β-ZrNiH(130) surface in Cmcm, spin-unpolarized; r²SCAN; E_vac − EF: 4.0 eV
HfGe2N4 in P-3m1; HSE; theoretical band gap Eg: 2.4 eV
Th3Ge2(201) surface in P4/mbm; r²SCAN; E_vac − EF: 3.3 eV
NH-bridged Si dimer with F on the left atom and Cl on the right at a strain of +1%; r²SCAN ΔSCF with a full core hole; Si 2p XPS shift of the right-hand atom: 1.40 eV
DCPA in C2; GGA-PBEsol; atomic volume: 11 Å³ per atom; vs experiment: CaHPO4 (P1): volume = 11.05 Å³/atom (diffraction)
Ba2La2Bi3 in I2_13; GGA-PBE; largest local moment: 0.18 Bohr magnetons; saturation magnetisation μ_0M_s: 0.04 T; Fermi-level spin polarization magnitude: 57 %; energy by which FM order is favored over the best competing order: 9.5 meV per magnetic atom
cubic ferrous disulfide(110) surface, spin-unpolarized; r²SCAN+rVV10; surface energy: 1.9 J/m^2
B-doped Si (10^18.9 cm⁻³) grown at 1050 °C; HSE with exchange set by host (25% Si, 33% Ge); log10 p (cm^-3): 18.90; acceptor ionisation energy: 0.0283 eV; dopant chemical potential relative to saturation: -0.190 eV
Hf2ZrB6 in P6/mmm; r²SCAN; ΔEf: -1.1 eV atom⁻¹
Sb in Cu at 250 °C; our DFT code (LDA); vacancy–solute binding energy: 0.597 eV; frequency prefactor: 3.57 THz; activation energy for solute diffusion: 1.66 eV; solute diffusion coefficient as log₁₀ D (D in cm²/s): -18.04
BaAuSi(10-12) surface in P6_3/mmc; GGA-PBE; E_vac − EF: 3.2 eV
LaInO2 in R-3m; r²SCAN; ΔEf: -2.3 eV atom⁻¹
SrO2 in I4/mmm, compare: structure; GGA-PBE; volume per atom (PBE): 14.43 Å³ per atom; PBE formation energy: -1.873 eV atom⁻¹; vs experiment: volume = 13.76 Å³/atom (diffraction), formation enthalpy = -153.6 kcal/mol (298 K)
Zn2Ga2S5 in P-4; HSE; theoretical band gap Eg: 3.4 eV
sodium ferrate(V) in Fmm2; r²SCAN+U; crystal density: 3.14 g cm⁻³
YRhAl2 in Cmcm; r²SCAN; atomic volume: 19 Å³ per atom
GaSb:Ge ([Ge] = 10^18.1 cm⁻³, growth temperature 520 °C, anion share 0.5); our DFT code (r²SCAN) (remark: in holes, at the solubility limit); log₁₀ of the upper limit on doping in cm⁻³: 20.27
diamond (111) terminated with 2/3 F and 1/3 H under −1% strain; our DFT code (r²SCAN); ionisation potential: 6.61 eV; vacuum level relative to the conduction band minimum: 2.22 eV
magnesium chloroaluminate in C2/c; r²SCAN+rVV10; net spin moment: 0.0 μB per atom
HgZn3S4 in I-42m; LAK; theoretical LAK direct–fundamental gap difference: 0.00 eV
TaS2 in R-3m; rev-vdW-DF2; atomic volume: 20 Å³ per atom; vs experiment: TaS2 (Fmm2): volume = 35.06 Å³/atom (diffraction)
NaYO2 in R-3m; DD-r²SCANH with spin-orbit coupling; theoretical band gap Eg: 7.6 eV
RaPd2P2 in I4/mmm, (105) surface; r²SCAN; surface energy: 0.7 J/m^2
Ni4SiP in P4/mmm; r²SCAN; ΔEf: -0.5 eV atom⁻¹
NaMgVO4 in Pnma; NEVPT2; position of the ³T_2(³F) band of Ni²⁺: 0.84 eV; Ni²⁺ ³T_1(F) absorption band energy: 1.54 eV; E(³T_1(P)) of Ni²⁺: 3.20 eV
Cd2Al2S5 in P-4; r²SCAN+rVV10; atomic volume: 23 Å³ per atom
Ca3Mg3AlSi2(11-21) surface in P-62m; r²SCAN (remark: on the CaSi side of (11−21), with the saddle 0.13 eV below the gas); r²SCAN barrier height Eb for dissociative chemisorption of gaseous H2: 0.00 eV
HfO2: monoclinic HfO2 with 2 C and 2 F added, and 2 O removed, structure 67fd87; r²SCAN; E_rel (start = 0): -1.26 eV
atom of silicon dislodged from its site in a SiC lattice held at −1% strain; GGA-PBEsol; E_f(FP): 13.7 eV
GaIn3Sb4 with −0.7% applied strain; VASP (HSE06, coarse mesh); direct electron Auger coefficient Cn (log10): -26.35 cm⁶/s; direct hole Auger coefficient Cp (log10): -26.32 cm⁶/s; lower of the Γ–X and Γ–L valley separations: 0.243 eV
Ra3SbO(110) surface in Pm-3m; r²SCAN+rVV10; surface energy: 0.3 J/m^2
CeTa3 in Pm-3m, (110) surface; GGA-PBE (remark: perhaps lowered by a distortion); surface energy: 1.0 J/m^2